Computed values

- aluminium: PBEsol (remark: doubtful) cell volume per atom 16.2 A^3/atom; vs experiment: volume = 16.41 Å³/atom (diffraction)
- S$_{2}$MoO$_{9}$ (space group Cmmm, orthorhombic): PW91 E$_{form}$ -0.70 eV/atom
- cubic perovskite caesium magnesium fluoride, (001) in-plane biaxial strain of +2.4%: PBEsol lowest optical-branch frequency at the BZ center (negative for an imaginary mode) 140.7 1/cm, mean high-frequency relative permittivity 2.468, directionally averaged long-wavelength refractive index 1.571, linear birefringence (e-ray index minus o-ray index) 0.000
- wurtzite SiGe (space group P63mc), -3.6% uniaxial strain along [0001]: GFN1-xTB (tight binding) lowest optical-branch frequency at the BZ center (negative for an imaginary mode) 55.45 1/cm
- rock-salt AgCl (space group Fm-3m), +0.5% biaxial strain in the (001) plane: LDA lowest optical-branch frequency at the BZ center (negative for an imaginary mode) 123.7 1/cm, mean high-frequency relative permittivity 5.834, directionally averaged long-wavelength refractive index 2.416, linear birefringence (e-ray index minus o-ray index) 0.018; vs experiment: unstrained AgCl (Fm-3m): electronic permittivity = 4, refractive index = 2
- GaTaSe4 (space group P2/m), +1.5% uniaxial strain along [001]: rev-vdW-DF2 cell volume per atom 23.9 A^3/atom
- In3GaTe4 (space group I422), at 0.5 GPa: PBE cell volume per atom 31.3 A^3/atom
- ScInN$_{2}$ (space group Pna2$_{1}$, orthorhombic): PBE cell volume per atom 15.2 A^3/atom